Computed values

crystal  symmetry  case  method  remark  magnetization M [μ_B/atom]  experiment
ZrTi2Co6Sn3  Immm, orthorhombic  -  r2SCAN+rVV10  -  0.50  -
LaMn2AlGaB  P4mm, tetragonal  -  PBEsol  -  0.38  -
Ag2RhCu  P4mm, tetragonal  -  MS1  -  0.18  -
FeCoPt2  P4/mmm, tetragonal  -  r2SCAN  -  1.50  -
Ti4NbCo  P4/mmm  -  LDA  -  0.00  -
TiFeCoSi  I-4m2  -  rVV10  -  0.25  TiFeCoSi (F-43m): saturation moment per atom 0.3108 μB (magnetometry)
LaRhCo2  R-3m, rhombohedral  -  optB86b-vdW  -  0.52  -
CaFe2Si2  I4/mmm  -1% uniaxial strain along [100]  TPSS  -  0.63  -
Ni7Cu  Fm-3m, cubic  in the unit cell of Ni7Ag  optB88-vdW  -  0.48  -
Ba3FeBi2O9  P-3m1, trigonal  [11-20]–[1-100] shear strain: +6.75%  MGGAC  -  0.30  -
MgFeNi2C  P4/mmm  -  MVS  -  0.42  -
YCuMnGe2  I-4m2, tetragonal  +1.5% axial strain in the [110] direction  LDA  -  0.56  -
KRhF6  R-3, rhombohedral  at p = 20 GPa  WC  -  0.25  -
L12 Ni3Pd  Pm-3m  -  TPSS  -  0.61  Ni0.75Pd0.25 (alloy, Fm-3m): saturation moment per atom 0.59 μB
rhombohedral LaFeO3  R-3c, rhombohedral  ε_biax = +2.4% in the (0001) plane, all other strains zero  AM05  -  0.79  unstrained LaFeO3 (orthorhombic perovskite, Pnma): saturation moment per atom 0.0088 μB (single crystal, in a saturating field, weak ferromagnetic moment of canted antiferromagnet)
ZnCu3O4  Pmm2, orthorhombic  -  rVV10  -  0.04  -
TiFeNiAl  F-43m, cubic  +4.5% isotropic strain within the (001) plane  r2SCAN  -  0.25  -
MnCo  Pm-3m  +2.4% biaxial strain in the (110) plane  PBEsol  -  2.01  -
NdOs2Al2B  P4/mmm, tetragonal  -  rev-vdW-DF2+U  -  0.60  -
LaMnSbO6  P312, trigonal  -3% isotropic strain within the (10-10) plane  optB86b-vdW+U  -  0.33  -
AgCuAsO4  I-4, tetragonal  -  rev-vdW-DF2  -  0.14  -
LaEuPo2  P4/mmm, tetragonal  [001]–[100] shear strain: +2.25%  PBEsol+U  -  1.76  -
MnPd5  P-62m, hexagonal  [1-100]–[11-20] shear strain: +4.5%  vdW-DF2  not the ground state  0.84  -
Mn2CoGe  F-43m, cubic  -0.75% axial strain in the [001] direction  PBEsol  doubtful  0.75  unstrained Mn2CoGe (F-43m): saturation moment per atom 0.7475 μB (polycrystal, 5 K, SQUID)